DFT results

We ran DFT (PBEsol) on In₄GaSb₂As₃ (Cm) and found that its volume is 29 Å³ per atom.
When CuInW₂O₈ (C2/c) is calculated with DFT (PBE), the volume is 12 Å³ per atom. Measurements on it find a volume of 11.68 Å³/atom (diffraction).
When 3R-CaSi₂ (R3̄m) is calculated with DFT (PBEsol), the volume is 22 Å³ per atom. When CaSi2 (P-3m1) is measured, the volume is 22.25 Å³/atom (diffraction).
When In₃Ga₃B₂N₈ (Cm) is calculated with DFT (PBE), the volume is 12 Å³ per atom.
When Al₂CS (P3m1) is calculated with DFT (PBE), the volume is 16 Å³ per atom.
We ran r2SCAN meta-GGA on HfTi₃ (P6₃/mmc) and found that its volume is 19 Å³ per atom.
When CoNiAl (P3m1) is calculated with DFT (PBEsol), the volume is 11 Å³ per atom.
We ran PET-OMat-S (machine-learned potential) on PbSiC₂ (P3m1) and found that its volume is 14 Å³ per atom.